With G₀W₀@r2SCAN, plus r2SCAN's shift by spin-orbit coupling, we obtain for RbY(TeO3)2 (Pnma) (at the r2SCAN geometry) a calculated bandgap of 5.36 eV.
Calculations on hexagonal ReB2 (P63/mmc) with BLYP yield an a-axis lattice constant of 2.946 Å and a c-axis lattice parameter of 7.548 Å. In the lab, it shows a = 2.899 Å (hexagonal ReB2, synchrotron powder XRD).